At the HSE06 level, ZnSrCl4 (001) (I4_1/a) (10.7 Å thick) shows an ionization potential of 8.57 eV.

At the HISS level, Nb2PbLi5O8 (P2) (middle pair) (remark: doubtful: it includes the strain energy of another functional's geometry) shows an interaction energy of the pair (negative for attraction) of -0.149 eV.

According to PBEsol, neutral V(Zn) in ordered Mg0.5Zn0.5TiPd2 (R-3m) (32 atoms per supercell, pure elements as reference) has a formation energy of 2.05 eV.

According to r2SCAN, neutral Te(Sb) in SnAg2SbTe4 (P2/m) (32 atoms per supercell) has a mean outward shift of the defect site's first shell of neighbours of 0.030 Å and a largest shift of a host atom of 0.035 Å.

According to r2SCAN+rVV10, SnNi2La2 (P4/mbm) has a formation energy of -0.52 eV/atom.

At the TASK level, a nanosheet of SnZrHfS6 (R3) (2L) shows an ionization potential of 7.11 eV.

At the HSE06 level, Fe(Co) in NiCoZr2Sb2 (Fdd2) (sublattice concentration 1/4) (remark: doubtful: it includes the strain energy of another functional's geometry) shows a substitution energy of 0.74 eV.

According to MACE-MPA-0 (machine-learned potential), ReSrBa2O6 (C2/m) has a lowest optical phonon at the zone centre (negative if imaginary) of 44.71 cm⁻¹.

At the r2SCAN level, a neutral Se vacancy (site 2 of 5) in ZrTi4Se10 (P-3m1) (45-atom cell) shows a density of states within about 0.4 eV of the Fermi level of 0.395 states/eV per atom.

In experiments on TbRbS2 (R-3m), a = 4.08, c = 22.874 Å (293 K, diffraction). According to PBEsol, TbRbS2 (R-3m) has a lattice constant a of 4.039 Å, a lattice constant c of 22.64 Å, a density of 4.807 g/cm³, a mean distance to the nearest neighbour of 2.884 Å and a mean distance from Rb to its 6 nearest neighbours of 3.285 Å.

According to r2SCAN, RhV (100) (Cmmm) (14.4 Å thick) has a density of states within about 0.2 eV of the Fermi level of 1.064 states/eV per atom.

According to HSE06, neutral V(Se) in AgLaSrSeTe2 (Cmcm) (36 atoms per supercell) has a calculated widest gap near the Fermi level of 1.191 eV and a calculated gap between filled and empty levels of 1.191 eV.

At the HSE12s level, neutral Ta(Nb) in Nb2Ta4HfC7 (C2/m) (28 atoms per supercell) shows a density of states within about 0.4 eV of the Fermi level of 0.254 states/eV per atom.

At the PET-MAD-S 1.6 (machine-learned potential) level, TaHf3SiC (Aem2) shows a formation energy of -0.46 eV/atom.

At the LDA level, As(S) (site 2 of 6) in SnMo3S6Se2 (P3m1) (sublattice concentration 1/18) (remark: doubtful: it includes the strain energy of another functional's geometry) shows a substitution energy of 1.71 eV.

According to r2SCAN, Ga5In2Sb7 (Cm) has a formation energy of -0.22 eV/atom.

At the r2SCAN level, the (110) surface of Y3Pt2Si3 (Cmcm) (7.8 Å film) shows a density of states within about 0.2 eV of the Fermi level of 0.619 states/eV per atom.

According to HSE06+D3(BJ), neutral Au(As) in AuAsTe (Pca2_1) (24 atoms per supercell, pure elements as reference) (remark: doubtful: it includes the strain energy of another functional's geometry) has a formation energy of 1.49 eV.

At the r2SCAN level, Au(Zn) in In2ZnNiRh4 (P4/mmm) (sublattice concentration 1/4) shows a lattice constant a of 4.385 Å, a lattice constant c of 6.191 Å, a mean distance from the doped site to its 8 nearest neighbours of 2.755 Å and a change in volume per atom of 1.090 %.

At the PBEsol level, Cu5PtCo (Cm) shows a density of states within about 0.4 eV of the Fermi level of 0.555 states/eV per atom, a spin polarisation near the Fermi level of -37.07 % and a largest spin moment on one atom of 1.603 μB.

At the r2SCAN level, Sc(Sr) (site 3 of 4) in ordered Sr0.7Ca0.3 (C2/m) (14.3% Sc substitution) shows a density of states within about 0.4 eV of the Fermi level of 1.374 states/eV per atom.

According to HSE06, ZnCd5S2Te4 (P1) has a calculated widest gap near the Fermi level of 1.350 eV and a calculated gap between filled and empty levels of 1.350 eV.

At the BEEF-vdW level, Ag substituting for Hg in HgZnO2 (I-42d) (1 in 8) shows a substitution energy of 0.78 eV.

At the HISS+SOC level, Bi2CuCs5 (11-20) (R-3m) (6.4 Å thick) (remark: doubtful: the gap is so narrow that the bands may be crossed or inverted) shows a calculated band gap of 0.08 eV.

At the PBEsol level, Pb3GeSn8S8Te2Se2 (Cm) shows a formation energy of -0.39 eV/atom.

At the HSE06 level, Rb substituting for Li (3-fold site) in orthorhombic Li2O (dilithium oxide) (Pnma, no. 62) (1 out of 32) shows a lattice constant a of 5.245 Å, a lattice constant b of 3.187 Å, a lattice constant c of 5.877 Å, a mean distance from the doped site to its 3 nearest neighbours of 2.483 Å and a change in volume per atom of 8.591 %.

According to LDA, a neutral O interstitial in Ti5Si3N (P63/mcm) (36-atom cell) has a density of states within about 0.4 eV of the Fermi level of 0.521 states/eV per atom.

Experimentally, C (Fd-3m) has a bulk modulus of 442 GPa (diamond, isothermal). At the LDA level, C (Fd-3m) shows a bulk modulus of 466 GPa.

At the r2SCAN+rVV10 level, neutral V(S) in MnSc2S4 (Fd-3m) (28 atoms per supercell, pure elements as reference) (remark: not the ground state; doubtful: it includes the strain energy of another functional's geometry) shows a formation energy of 5.19 eV.

According to r2SCAN, the (001) surface of MoCoNi2 (Cmcm) (4.1 Å film) has a density of states within about 0.2 eV of the Fermi level of 0.651 states/eV per atom.

According to TPSS, a sheet of PbCN2 (Pnma) (1 layer) has a calculated smallest direct gap of 2.493 eV.

According to r2SCAN, the (010) surface of LaPTe (Pnma) (4.0 Å film) has a mean distance to the nearest neighbour of 2.677 Å, a distance between the film's outermost nuclei of 3.513 Å and a shortest distance between two atoms of 2.060 Å.